monoclinic NaAlSe2O8 [C2/m, monoclinic] | DFT (r2SCAN) | static ε_r 7.3
MgZrRu4 [F-43m], +3% biaxial strain in the (001) plane | DFT (LDA) | density of states within about 0.2 eV of the Fermi energy 1.076 states/eV per atom | energy difference ΔE with respect to the unstrained lattice 13.21 meV per atom | mean in-plane stress (negative in compression) 4.907 GPa
tetragonal Cs2Mg2PAs [P4mm, tetragonal] | DFT-PBEsol (remark: doubtful) | mean clamped-ion dielectric constant 7.109 | directionally averaged lattice thermal conductivity κ_L at room temperature 2.115 W/mK | κ_L (⊥ c, 300 K) 2.779 W/mK | c-axis lattice thermal conductivity at room temperature 0.787 W/mK | orientation-averaged phonon thermal conductivity at room temperature for isotopically pure material 2.134 W/mK | mean long-wavelength refractive index 2.666
cubic IrCu2Al [F-43m, cubic] | DFT (LDA) | density of states within about 0.2 eV of the Fermi energy 0.357 states/eV per atom | mean carrier speed at the Fermi energy 7.155 10⁵ m/s
rocksalt SnSe [Fm-3m, cubic] | DFT-PBEsol | compression modulus 59 GPa; vs expt.: SnSe (alpha-SnSe, GeS type, orthorhombic Pnma): bulk modulus 31.1 GPa (synchrotron powder XRD in DAC)
hexagonal CaSiTeO6 [P-6c2, hexagonal], under uniaxial strain of +4.5% in the [0001] direction, other dimensions fixed | SevenNet-0 (machine-learned potential) | energy difference ΔE with respect to the unstrained lattice 10.08 meV per atom | σ (uniaxial, tension positive) 5.609 GPa
rhombohedral FeSnF6 [R-3, rhombohedral] | DFT (r2SCAN) | mean atomic volume 13.7 Å3/atom; vs expt.: volume 14.09 Å³/atom (diffraction)
cubic Fr2MoAgBr6 [Fm-3m, cubic] | DFT (r2SCAN) | mean atomic volume 33.1 Å3/atom
rhombohedral Lu2Y2GaN5 [R-3m, rhombohedral] | DFT (r2SCAN) | formation energy -1.59 eV atom⁻¹
CuNbF6 [Fm-3m] | DFT (LDA) | formation energy -2.80 eV atom⁻¹
tetragonal Hf2RhPt3 [P4mm, tetragonal] | DFT (r2SCAN) | mass density 17.08 g cm⁻³ | mean nearest-neighbor separation 2.772 Å | unit cell dimension a 3.377 Å | unit cell dimension c 8.911 Å | average nearest-neighbor distance at the 10-coordinate Pt site 2.857 Å
CaBeSi2As4 [I-4] | DFT-PBEsol | hole effective mass (harmonic mean over directions) 0.791 mₑ | shear modulus (VRH average) 7.96 GPa | aggregate Young's modulus Y (VRH) 22.90 GPa | single-crystal elastic constant C11 86.10 GPa | single-crystal elastic constant C12 52.58 GPa
hexagonal VNb5N6 [P-62m, hexagonal] | PET-OMat-S (machine-learned potential) | lowest ω_opt(Γ) (< 0 if imaginary) 189.8 cm⁻¹
hexagonal HfZr2VN4 [P-6m2, hexagonal] | DFT (r2SCAN) | mass density 8.763 g cm⁻³ | mean nearest-neighbor separation 2.213 Å | unit cell dimension a 3.078 Å | unit cell dimension c 10.81 Å | average nearest-neighbor distance at the 6-coordinate V site 2.155 Å
orthorhombic Zr2TaSi6 [C222, orthorhombic] | DFT-PBEsol (remark: without LO-TO splitting) | maximum zone-center phonon frequency (no LO-TO splitting) 388 cm⁻¹
tetragonal Bi2O2Se [I4/mmm, tetragonal], at 10 GPa | PET-OMAD-S (machine-learned potential) (remark: without LO-TO splitting) | maximum zone-center phonon frequency (no LO-TO splitting) 464 cm⁻¹
LuCuO2 [R-3m] | DFT-PBEsol | lowest ω_opt(Γ) (< 0 if imaginary) 109.9 cm⁻¹ | mean clamped-ion dielectric constant 5.248 | mean long-wavelength refractive index 2.291 | birefringence Δn (n_e − n_o) -0.157
hexagonal BaSb [P-6m2, hexagonal] | hybrid DFT (HSE06) | calculated band gap E_g 0.57 eV
Sc4Al2CN [P-3m1] | DFT-PBEsol | mass density 3.276 g cm⁻³ | mean nearest-neighbor separation 2.429 Å | unit cell dimension a 3.219 Å | unit cell dimension c 14.68 Å | average nearest-neighbor distance at the 12-coordinate Al site 3.144 Å
tetragonal Ti2MoCu [P4/mmm, tetragonal] | hybrid DFT (HSE06) | lowest ω_opt(Γ) (< 0 if imaginary) 106.9 cm⁻¹
rhombohedral CsAgF2 [R-3m, rhombohedral] | DFT-PBEsol | compression modulus 15 GPa
trigonal ScGaAlN3 [P3m1, trigonal], uniaxially strained by -1% along [1-100] | DFT (r2SCAN) | mean atomic volume 9.7 Å3/atom
trigonal WReS3Te [P3m1, trigonal] | r2SCAN+D3(BJ) (remark: without LO-TO splitting) | maximum zone-center phonon frequency (no LO-TO splitting) 433 cm⁻¹
hexagonal ZrNiGe [P6_3mc, hexagonal] | PBEsol+DMFT | calculated band gap E_g 0.00 eV